With r²SCAN+rVV10, we obtain for a (110) slab of AsCd2GaS2 [Cmc21, No. 36] a surface energy σ of 0.6 J/m2.

Calculations on Ca4MgSr5Te10 [R3m, No. 160] with r2SCAN yield a calculated lowest direct bandgap of 1.22 eV.

Calculations on SnGeSi4 [P2/m] with r2SCAN yield a volume per atom of 23 Å^3/atom.

With r2SCAN, we obtain for Nb3O8Ti [P-4m2, No. 115] a minimum plasma energy over polarizations of 0.44 eV, an intermediate principal plasma energy normalized to the largest of 1, a planar-surface α_s of 66 %, a T_vis (daylight, 10 nm thick film) of 95 %, a −Re(ε)/Im(ε) at a wavelength of 633 nm of 0.41 and an optical reflectivity at a wavelength of 633 nm of 37 %.

Calculations on WRuB4 [P-6m2] with r2SCAN yield a volume per atom of 9 Å^3/atom.

With r2SCAN, we obtain for Ga [C2/c, No. 15] (remark: relaxed again into space group Cmcm) a relative width of the superconducting gap distribution on the Fermi surface in r2SCAN, with any spin-orbit coupling correction of 38 %, a London magnetic penetration depth of the defect-free crystal (r2SCAN plus any SOC correction) of 26 nm, a ξ_clean (r²SCAN, incl. spin-orbit coupling correction, if any) of 167 nm, a λ_ep⟨(ħω)²⟩ in r²SCAN, including any correction for spin–orbit coupling of 138 meV², a logarithmic average phonon frequency ω_log in r2SCAN, including any spin-orbit correction of 8.4 meV and a pair-breaking current density in the absence of defects of 87 MA/cm².

With r²SCAN+rVV10, we obtain for GaS4Sb [I-4, No. 82] a density of 3.52 g/cm3, a formation energy with respect to competing phases of 99 meV atom⁻¹ and a cohesive energy E_c of 3.40 eV atom⁻¹.

Calculations on Ba2C6F5Sr [P-6m2, No. 187] with r2SCAN yield an E_form of -2.3 eV atom⁻¹.

In experiments on ZnGaGeN3 (alloy, P63mc), the band gap is 3.03 eV (diffuse reflectance). Calculations on ZnGaGeN3 [Pna21] with HSE06 yield a calculated bandgap of 3.2 eV.

With r2SCAN, we obtain for Ir2LuSc [Fm-3m, No. 225] an electrical resistivity due to phonon scattering at 300 K in the direction of highest conductivity, calculated with r²SCAN of 3.64 μΩ cm, a resistivity anisotropy ρ_max/ρ_min (r2SCAN) of 1.00, a r2SCAN electron-phonon resistivity at 77 K in the Ziman approximation of 0.66 μΩ cm, a phonon-limited (1/ρ)(dρ/dT) at T = 300 K from r2SCAN of 0.357 % per K, a Drude relaxation time at 300 K of 89.5 fs and a ħω_p (r²SCAN) of 3.87 eV.

Calculations on Mn2Si [P63/mmc, No. 194] with r2SCAN yield a shear modulus of elasticity of 82 GPa and an elastic modulus (E) of 210 GPa.

Calculations on Ca2Ni [Pnma, No. 62] with r2SCAN yield a density of 2.65 g/cm3, a formation energy with respect to competing phases of 8 meV atom⁻¹, a cohesive energy E_c of 3.02 eV atom⁻¹ and an electronic density of states at the Fermi level N(E_F) of 0.67 per eV per atom.

Calculations on a (111) slab of AgAlMg [Cmcm, No. 63] with r2SCAN yield a surface energy σ of 1.0 J/m2.

Calculations on MoN4V3 [P63/mmc, No. 194] with r2SCAN yield a calculated bandgap of 0.0 eV.

Experiment gives Te2Ti (P-3m1) a formation enthalpy of -50.9 kcal/mol. Calculations on CdI2-type Te2Ti with r2SCAN yield an E_form of -0.8 eV atom⁻¹.

Calculations on AsSn [R3m, No. 160] with r²SCAN+rVV10 yield a magnetic moment per atom of 0.0 μB per atom.

Calculations on a (310) slab of MoNb [Pm-3m, No. 221] with r2SCAN yield a work function of 3.7 eV.

Calculations on CdIn2P4Sn [I-4, No. 82] with r²SCAN+rVV10 yield an E_form of -0.3 eV atom⁻¹.

In the lab, BaO5Si2 (Pnma) shows a density of 3.7 g/cm³ (sanbornite (β, orthorhombic)). With r²SCAN+rVV10, we obtain for BaO5Si2 [Pnma, No. 62] a density of 3.83 g/cm3, a formation energy with respect to competing phases of -5 meV atom⁻¹ and a cohesive energy E_c of 6.48 eV atom⁻¹.

Calculations on a (01-12) slab of Ge6P6PbPt4 [R-3, No. 148] with PBEsol yield a surface energy σ of 1.3 J/m2.

With r²SCAN+rVV10, we obtain for F7MoNO [Cm, No. 8] a magnetic moment per atom of 0.0 μB per atom.

With HSE06, we obtain for AsCdK [P63/mmc, No. 194] a calculated lowest direct bandgap of 0.55 eV and a calculated energy gap including spin-orbit interaction of 0.44 eV.

With r2SCAN, we obtain for Hf2LuMgN4 [I-4m2, No. 119] an energy width ΔE of the transparent range above the lowest plasmon resonance of 0.97 eV, a spectral bandwidth of optical hyperbolicity of 0.09 eV, a CIELAB chroma of 30, a CIE L* of 34, a CIE a* of 16 and a CIELAB yellow-blue coordinate b* of -26.

Calculations on lithium-intercalated graphite (C6Li) with phonons alone in r²SCAN, at 300 K yield a r2SCAN electron mean free path at 300 K of 40.5 nm.